formula & symmetry & system & measured & method & remark & result \\
\hline
ordered Ta$_{0.5}$Nb$_{0.5}$Si & R-3m & pressurized to 8 GPa & - & SevenNet-0 (machine-learned potential) & - & volume 15.9 Å³ per atom \\
BiNbS$_2$Se$_2$ & - & nanosheet, ε$_{biax}$ = +1.5% in plane & - & PET-MAD-S 1.6+D3(BJ) (machine-learned potential) & - & energy relative to the unstrained cell 3.948 meV/atom; mean in-plane stress, positive in tension 0.962 N/m \\
InAlN2 & Cm & +3% uniaxial strain along [100] & - & DFT (LDA) & - & lattice constant a 12.38 Å; lattice constant b 3.257 Å; lattice constant c 5.720 Å; density 5.589 g/cm³; mean distance to the nearest neighbour 1.950 Å; shortest distance from In to its first shell of neighbours 2.087 Å \\
tetragonal perovskite barium titanate & - & - & electron mass 6.5 m_e (n-type) & mBJ & doubtful & electron effective mass 0.84 electron masses \\
Sb2B3N5 & R3m & -2% uniaxial strain along [0001] & - & DFT-PBEsol & - & calculated band gap 0.00 eV \\
TiFeTe & F-43m & - & - & DFT-PBE & - & hole mass (harmonic mean over directions) 1.182 m_e; shear modulus (Hill average) 74.01 GPa; Young's modulus (Hill average) 189.7 GPa; elastic constant C11 271.3 GPa; elastic constant C12 81.76 GPa \\
In4Sb3P & P-43m & - & - & DFT (LDA) & - & formation energy -0.08 eV per atom \\
InGaS$_3$ & R-3 & +1.5% uniaxial deformation along [0001], cell otherwise fixed & unstrained InGaS3 (P61): band gap 2.73 eV (imaging spectroscopic ellipsometry) & HSE06@PBE & doubtful: the step to a band edge, which was taken from another method's bands, may not hold here & calculated band gap 0.94 eV \\
Ag2In2Sn & Cm & -1% biaxial strain in the (100) plane & - & DFT-PBEsol & - & density of states within about 0.2 eV of the Fermi level 0.354 states/eV per atom; energy relative to the unstrained cell 0.641 meV/atom; mean in-plane stress, positive in tension -0.392 GPa \\
MoPAs & Cmc2$_1$ & +1.2% strain applied along the [100] axis & - & PET-OMAD-S (machine-learned potential) & - & energy relative to the unstrained cell 1.123 meV/atom; uniaxial stress, positive in tension 2.031 GPa \\
LaMn$_2$Ge$_2$ & I4/mmm & -3% (001) biaxial strain & - & MACE-MPA-0 (machine-learned potential) & - & energy relative to the unstrained cell 9.307 meV/atom; mean in-plane stress, positive in tension -2.719 GPa \\
B3AsSb2 & P3m1 & - & - & DFT-PBE & - & calculated band gap 0.56 eV \\
InGa$_4$P$_3$As$_2$ & R3m & +2% strain applied along the [0001] axis & - & PET-OMAD-S (machine-learned potential) & - & volume 22.4 Å³ per atom \\
B$_6$N$_5$P & Cm & -1% (010) biaxial strain & - & r²SCAN+D3(BJ)-ATM & - & calculated smallest direct gap 2.444 eV \\
Zn5SSe3Te & Imm2 & +1.6% biaxial strain in the (001) plane, other dimensions held & - & DFT (r2SCAN) & - & calculated smallest direct gap 1.391 eV \\
HfSSe & - & nanosheet, ε$_{biax}$ = +1.6% in plane & - & DFT-PBE & - & lowest optical phonon at the zone centre (negative if imaginary) 105.1 cm⁻¹ \\